First-principles data

| Compound | Space group | System | Functional | Result | measured |
|---|---|---|---|---|---|
| MoNbSi | P3m1 | - | DFT-r2SCAN | elastic stiffness constant C$_{13}$ 167.5 GPa; elastic stiffness constant C$_{33}$ 262.0 GPa; elastic stiffness constant C$_{44}$ 78.49 GPa; ħω_p (directional average) 6.077 eV; ħω_p,ab 6.190 eV; ħω_p,c 5.845 eV | - |
| HfNbN2 | P-6m2 | - | DFT-PBEsol | elastic stiffness constant C$_{13}$ 161.6 GPa; elastic stiffness constant C$_{33}$ 605.4 GPa; elastic stiffness constant C$_{44}$ 149.6 GPa; ħω_p (directional average) 4.396 eV; ħω_p,ab 3.683 eV; ħω_p,c 5.553 eV | - |
| zinc oxide | - | - | DFT-PBEsol | elastic stiffness constant C$_{13}$ 110.0 GPa; elastic stiffness constant C$_{33}$ 213.3 GPa; elastic stiffness constant C$_{44}$ 36.26 GPa; Poisson's ratio (Voigt–Reuss–Hill average) 0.372; longitudinal acoustic velocity (polycrystalline average) 5.925 km s⁻¹; isotropic aggregate V$_S$ 2.673 km s⁻¹ | C13 = 105.1 GPa (zincite, single crystal, 298 K), C33 = 221 GPa (hexagonal, single crystal, 293 K, ultrasonic), C44 = 42.5 GPa (hexagonal, single crystal, 293 K), Poisson's ratio = 0.35, longitudinal speed of sound = 6.4 km/s (300 K), transverse speed of sound = 2.84 km/s (293 K) |
| InAlP2 | P3m1 | -0.8% biaxial strain in the (0001) plane | DFT-PBEsol | elastic stiffness constant C$_{13}$ 43.55 GPa; elastic stiffness constant C$_{33}$ 158.5 GPa; elastic stiffness constant C$_{44}$ 29.68 GPa; ΔE vs. the undeformed cell 1.485 meV/atom; half-trace of the in-plane stress tensor (compression negative) -1.314 GPa; Poisson's ratio (Voigt–Reuss–Hill average) 0.298 | - |
| D022 TiAl3 | I4/mmm | - | DFT-PBEsol | elastic stiffness constant C$_{13}$ 48.82 GPa; elastic stiffness constant C$_{33}$ 227.2 GPa; elastic stiffness constant C$_{44}$ 98.19 GPa; Poisson's ratio (Voigt–Reuss–Hill average) 0.176; longitudinal acoustic velocity (polycrystalline average) 8.261 km s⁻¹; isotropic aggregate V$_S$ 5.180 km s⁻¹ | C13 = 45.5 GPa (tetragonal, single crystal), C33 = 217.5 GPa (tetragonal, single crystal), C44 = 92 GPa (tetragonal, single crystal), Poisson's ratio = 0.196 (ultrasonic pulse echo) |
| HfMoN | P3m1 | - | DFT-PBEsol | elastic stiffness constant C$_{13}$ 150.5 GPa; elastic stiffness constant C$_{33}$ 443.0 GPa; elastic stiffness constant C$_{44}$ 102.5 GPa; ħω_p (directional average) 4.582 eV; ħω_p,ab 4.468 eV; ħω_p,c 4.803 eV | - |
| Sc$_2$GaAlN$_4$ | R3m | - | DFT-PBEsol | elastic stiffness constant C$_{13}$ 95.94 GPa; elastic stiffness constant C$_{33}$ 485.6 GPa; elastic stiffness constant C$_{44}$ 123.7 GPa; Poisson's ratio (Voigt–Reuss–Hill average) 0.238; longitudinal acoustic velocity (polycrystalline average) 9.095 km s⁻¹; isotropic aggregate V$_S$ 5.332 km s⁻¹ | - |
| TiTaC$_2$ | R$\bar{3}$m | - | DFT-PBEsol | elastic stiffness constant C$_{13}$ 170.4 GPa; elastic stiffness constant C$_{33}$ 552.9 GPa; elastic stiffness constant C$_{44}$ 240.1 GPa; Poisson's ratio (Voigt–Reuss–Hill average) 0.205; longitudinal acoustic velocity (polycrystalline average) 7.720 km s⁻¹; isotropic aggregate V$_S$ 4.704 km s⁻¹ | - |
| Ga2AlP2As | P3m1 | - | DFT-PBEsol | elastic stiffness constant C$_{13}$ 40.15 GPa; elastic stiffness constant C$_{33}$ 163.3 GPa; elastic stiffness constant C$_{44}$ 41.58 GPa; Poisson's ratio (Voigt–Reuss–Hill average) 0.254; Vickers hardness predicted by an empirical model 7.155 GPa; longitudinal acoustic velocity (polycrystalline average) 5.995 km s⁻¹ | - |
| hexagonal close-packed lead | - | - | DFT-PBEsol | elastic stiffness constant C$_{13}$ 33.89 GPa; elastic stiffness constant C$_{33}$ 61.06 GPa; elastic stiffness constant C$_{44}$ 7.52 GPa; Poisson's ratio (Voigt–Reuss–Hill average) 0.389; longitudinal acoustic velocity (polycrystalline average) 2.317 km s⁻¹; isotropic aggregate V$_S$ 0.990 km s⁻¹ | Pb (Fm-3m): Poisson's ratio = 0.44 (polycrystal, 295 K), longitudinal speed of sound = 2.2 km/s (approximate), transverse speed of sound = 690 m/s (298 K, rolled) |
| CdZnS$_2$ | P$\bar{4}$m2 | - | DFT-PBEsol | elastic stiffness constant C$_{13}$ 60.41 GPa; elastic stiffness constant C$_{33}$ 93.00 GPa; elastic stiffness constant C$_{44}$ 33.71 GPa; Poisson's ratio (Voigt–Reuss–Hill average) 0.344; longitudinal acoustic velocity (polycrystalline average) 4.713 km s⁻¹; isotropic aggregate V$_S$ 2.299 km s⁻¹ | - |
| TiMoN | R3m | - | DFT-PBEsol | elastic stiffness constant C$_{13}$ 173.8 GPa; elastic stiffness constant C$_{33}$ 436.4 GPa; elastic stiffness constant C$_{44}$ 18.41 GPa; ħω_p (directional average) 4.276 eV; ħω_p,ab 4.340 eV; ħω_p,c 4.144 eV | - |
| InAl$_2$PAs$_2$ | I$\bar{4}$m2 | - | DFT-PBEsol | elastic stiffness constant C$_{13}$ 54.76 GPa; elastic stiffness constant C$_{33}$ 99.73 GPa; elastic stiffness constant C$_{44}$ 45.99 GPa; Poisson's ratio (Voigt–Reuss–Hill average) 0.284; Vickers hardness predicted by an empirical model 5.393 GPa; longitudinal acoustic velocity (polycrystalline average) 5.381 km s⁻¹ | - |
| SrMg$_2$N$_2$ | P$\bar{3}$m1 | -0.8% biaxial strain in the (0001) plane | DFT-PBEsol | elastic stiffness constant C$_{13}$ 56.13 GPa; elastic stiffness constant C$_{33}$ 189.2 GPa; elastic stiffness constant C$_{44}$ 85.48 GPa; ΔE vs. the undeformed cell 1.312 meV/atom; half-trace of the in-plane stress tensor (compression negative) -1.796 GPa; Poisson's ratio (Voigt–Reuss–Hill average) 0.209 | - |
| Ga$_2$AlN$_3$ | I$\bar{4}$m2 | - | DFT-PBEsol | elastic stiffness constant C$_{13}$ 152.6 GPa; elastic stiffness constant C$_{33}$ 273.0 GPa; elastic stiffness constant C$_{44}$ 158.6 GPa; Poisson's ratio (Voigt–Reuss–Hill average) 0.263; Vickers hardness predicted by an empirical model 16.50 GPa; longitudinal acoustic velocity (polycrystalline average) 8.076 km s⁻¹ | - |
| CuCd | P4/mmm | - | DFT-PBEsol | elastic stiffness constant C$_{13}$ 106.3 GPa; elastic stiffness constant C$_{33}$ 110.9 GPa; elastic stiffness constant C$_{44}$ 71.05 GPa; Poisson's ratio (Voigt–Reuss–Hill average) 0.382; longitudinal acoustic velocity (polycrystalline average) 3.931 km s⁻¹; isotropic aggregate V$_S$ 1.717 km s⁻¹ | - |
| HfVCSi | P4/mmm | - | DFT-PBEsol | elastic stiffness constant C$_{13}$ 54.34 GPa; elastic stiffness constant C$_{33}$ 486.4 GPa; elastic stiffness constant C$_{44}$ 51.37 GPa; Poisson's ratio (Voigt–Reuss–Hill average) 0.278; longitudinal acoustic velocity (polycrystalline average) 5.836 km s⁻¹; isotropic aggregate V$_S$ 3.236 km s⁻¹ | - |
| hexagonal close-packed lithium metal | - | - | DFT-PBEsol | elastic stiffness constant C$_{13}$ 6.00 GPa; elastic stiffness constant C$_{33}$ 30.13 GPa; elastic stiffness constant C$_{44}$ 4.86 GPa; longitudinal acoustic velocity (polycrystalline average) 5.866 km s⁻¹ | Li (phase not stated): longitudinal speed of sound = 6030 m/s (83 K) |
| GaAlP$_2$ | P$\bar{4}$m2 | - | DFT-PBEsol | elastic stiffness constant C$_{13}$ 63.79 GPa; elastic stiffness constant C$_{33}$ 131.4 GPa; elastic stiffness constant C$_{44}$ 62.86 GPa; Poisson's ratio (Voigt–Reuss–Hill average) 0.261; Vickers hardness predicted by an empirical model 7.426 GPa; longitudinal acoustic velocity (polycrystalline average) 6.838 km s⁻¹ | - |
| β-lithium nitride | - | - | DFT-PBEsol | elastic stiffness constant C$_{13}$ 16.87 GPa; elastic stiffness constant C$_{33}$ 180.5 GPa; elastic stiffness constant C$_{44}$ 43.84 GPa; Poisson's ratio (Voigt–Reuss–Hill average) 0.218; longitudinal acoustic velocity (polycrystalline average) 8.782 km s⁻¹; isotropic aggregate V$_S$ 5.276 km s⁻¹ | - |
| AlBAs$_2$ | R3m | - | DFT-PBEsol | elastic stiffness constant C$_{13}$ 44.28 GPa; elastic stiffness constant C$_{33}$ 227.9 GPa; elastic stiffness constant C$_{44}$ 50.94 GPa; Poisson's ratio (Voigt–Reuss–Hill average) 0.230; Vickers hardness predicted by an empirical model 8.975 GPa; longitudinal acoustic velocity (polycrystalline average) 6.289 km s⁻¹ | - |
| CdZn$_2$SSe$_2$ | I$\bar{4}$m2 | - | DFT-PBE | elastic stiffness constant C$_{13}$ 46.87 GPa; elastic stiffness constant C$_{33}$ 77.87 GPa; elastic stiffness constant C$_{44}$ 30.77 GPa; Poisson's ratio (Voigt–Reuss–Hill average) 0.319; longitudinal acoustic velocity (polycrystalline average) 4.197 km s⁻¹; isotropic aggregate V$_S$ 2.164 km s⁻¹ | - |
| hexagonal niobium diboride | - | at 2 GPa | DFT-PBEsol | elastic stiffness constant C$_{13}$ 202.6 GPa; elastic stiffness constant C$_{33}$ 474.9 GPa; elastic stiffness constant C$_{44}$ 245.9 GPa; Poisson's ratio (Voigt–Reuss–Hill average) 0.209; longitudinal acoustic velocity (polycrystalline average) 9.325 km s⁻¹; isotropic aggregate V$_S$ 5.655 km s⁻¹ | - |
| chalcopyrite CdGeP2 | I-42d | - | DFT-PBEsol | elastic stiffness constant C$_{13}$ 58.06 GPa; elastic stiffness constant C$_{33}$ 98.88 GPa; elastic stiffness constant C$_{44}$ 49.48 GPa; Poisson's ratio (Voigt–Reuss–Hill average) 0.284; longitudinal acoustic velocity (polycrystalline average) 5.150 km s⁻¹; isotropic aggregate V$_S$ 2.826 km s⁻¹ | - |